Calculated properties

| formula | symmetry | case | observed | method | remark | result |
|---|---|---|---|---|---|---|
| monoclinic Cd3Mg3S4Se2 | Cm, No. 8 | +2.25% shear strain between [010] and [001] | - | DFT (PBEsol) | - | mean nearest-neighbour distance 2.642 Å; shortest bond length from Se to its first coordination sphere 2.700 Å; distance from Se to its farthest first-shell neighbor 2.784 Å |
| marcasite-type NiAs2 | - | +2.4% uniaxial strain along [010] | unstrained NiAs2 (β, rammelsbergite, marcasite type, Pnnm): band gap 0.05 eV (ceramic, approximate thermal gap from 400-500 K data, sintered sample, resistivity versus temperature) | DFT (PBEsol) | - | computed band-gap energy 0.00 eV |
| B3NPAs | P3m1 | - | - | DFT (PBE) | - | crystal density 3.971 g/cm³; mean nearest-neighbour distance 1.812 Å; unit cell dimension a 3.111 Å; c-axis lattice parameter 7.601 Å; avg. 1NN shell distance (B site) 1.897 Å |
| rhombohedral Fe2O3 | R-3c, No. 167 | +2% biaxial strain in the (0001) plane | unstrained Fe2O3 (C2/c): volume 10.07 Å³/atom (293 K, diffraction) | DFT (PBEsol) | - | V/N 8.6 A^3/atom |
| zinc-blende BeS | F-43m, No. 216 | - | band gap 5.5 eV | GW (G₀W₀@PBE) | - | computed band-gap energy 4.60 eV |
| monoclinic VPO5 | C2/c, No. 15 | - | - | WC | doubtful | harmonic mean of the directional hole effective masses 2.335 m0 |
| monoclinic Co2Mn3LiO8 | Cm, No. 8 | - | - | r2SCAN meta-GGA | - | net spin moment 0.71 μB/atom |
| Sc2Ti2S7 | C2/m | - | - | MACE-MPA-0 (machine-learned potential) | without LO-TO splitting | highest-frequency Γ mode without LO–TO splitting 395 cm-1 |
| Sr2ZrRuO6 | Pmna | - | - | DFT (PBE) | - | near-Fermi-level density of states (DOS, window half-width ≈ 0.4 eV) 0.243 states/eV per atom |
| face-centered cubic Li | - | +2% biaxial strain in the (111) plane | unstrained Li (Fm-3m): volume 21.35 Å³/atom (diffraction) | DFT (PBEsol) | - | V/N 20.8 A^3/atom |
| SnPtS2Te2 | P2/m | -0.75% biaxial strain in the (001) plane | - | DFT (PBEsol) | - | V/N 23.9 A^3/atom |
| hexagonal Sr2CsAsI2 | P-6m2, No. 187 | - | - | PET-MAD-S 1.6 (machine-learned potential) | - | Hill shear modulus 7.98 GPa; aggregate Young's modulus Y (VRH) 21.27 GPa; c11 26.29 GPa; c12 18.13 GPa; c13 16.46 GPa; c33 38.48 GPa |
| CuAu-type In0.5Ga0.5As | - | - | - | r2SCAN meta-GGA | - | lowest optical-branch frequency at the BZ center (negative for an imaginary mode) 70.80 cm-1 |
| In3NPAs | P3m1 | +1.5% uniaxial strain along [0001], other dimensions held | - | PBE+D3(BJ) | - | computed band-gap energy 0.00 eV |
| BiIn2GaO6 | R3 | - | - | DFT-LDA | - | E_f -1.85 eV/atom |
| orthorhombic SnZnO3 | Ibam, No. 72 | - | - | DFT (PBE) | - | effective mass of electrons 0.29 m0 |